Calculated properties

Task: estimate the r²SCAN result for ZnAl5 (space group P4/mmm).
Answer: mean atomic volume 15.7 Å³ per atom

Q: What does r2SCAN+rVV10 give for CsLiZnCl₄ (space group P2₁/m, monoclinic)?
A: The mean atomic volume is 26.2 Å³ per atom.

Q: What does r²SCAN give for La₃YN₄ (space group P2/c, monoclinic)?
A: The mean atomic volume is 17.6 Å³ per atom.

Task: estimate the r2SCAN+rVV10 result for CaHgGa₂Cl₈ (space group R3̄, rhombohedral).
Answer: mean atomic volume 27.1 Å³ per atom

Q: What does r²SCAN give for SrZnIn3 (space group I4mm)?
A: The mean atomic volume is 25.9 Å³ per atom.

Task: estimate the r²SCAN result for LiCuNpSe₃ (space group Cmcm, orthorhombic).
Answer: mean atomic volume 22.9 Å³ per atom

Task: estimate the r2SCAN+U+rVV10 result for Na₆MnBr₆Cl₂ (space group Fm3̄m, cubic).
Answer: mean atomic volume 25.6 Å³ per atom

Task: estimate the r²SCAN result for Sc2Pt9Zn (space group P4/mmm).
Answer: mean atomic volume 15.4 Å³ per atom

Q: What does r2SCAN+rVV10 give for La₄CBi₂ (space group P2₁/m, monoclinic)?
A: The mean atomic volume is 32.5 Å³ per atom.

Task: estimate the r²SCAN result for Ti₄ZnSnC₂ (space group P6̄m2, hexagonal).
Answer: mean atomic volume 14.3 Å³ per atom

Task: estimate the r2SCAN+U result for Ni₄AmO₈ (space group C2/m, monoclinic).
Answer: mean atomic volume 11.8 Å³ per atom

Task: estimate the r2SCAN+rVV10 result for C₄H₂N₂O₂STl₂ (space group P2₁/c, monoclinic).
Answer: mean atomic volume 13.7 Å³ per atom
In experiments on C4H2N2O2STl2 (P21/c), the volume is 14.26 Å³/atom (300 K, diffraction).